Compound, Symmetry, System, Theory, Calculated band gap [eV], measured
tetragonal NiAu2Zn, No. 99, -, PBEsol+DMFT, 0.0, -
tetragonal Ta3MoW2Al2, No. 107, -, LAK, 0.0, -
tetragonal LaRh4In6, No. 121, -, HSE06, 0.0, -
orthorhombic CrB4 (chromium tetraboride), No. 58, -, WC, 0.0, -
Pd4Ag3, -, "(101)-oriented slab, about 8 Å thick ({771} on the underlying cubic axes)", HSE06, 0.0, -
tetragonal ZrTiO4 (zirconium titanate), No. 113, -, HSE06, 3.9, "ZrTiO4 (alloy, Pbcn): band gap 3.65 eV (diffuse reflectance at room temperature)"
monoclinic Mg2BrI3, No. 6, "freestanding sheet, 1 layer", HSEsol, 4.6, -
TiAgIn, P63/mmc, "(11-20) surface, 9.3 Å film", r2SCAN, 0.0, -
trigonal Cs2LiCrBr6, No. 164, -, PBEsol+DMFT, 1.6, -
orthorhombic Cu2GaBS4, No. 40, -, HSE06, 1.0, -
tetragonal VMo4Si3, No. 140, -, HSE06, 0.0, -
monoclinic Cs2OsO2F4(010) surface, No. 12, 12.6 Å film, HSEsol+SOC, 2.7, -